primitive tetragonal YRh4B4, spin-orbit: if heavy by linear response in r2SCAN => electron-phonon coupling constant 1.04 [measured: electron–phonon coupling constant = 0.69 (by McMillan's formula, from Tc and Debye temperature)]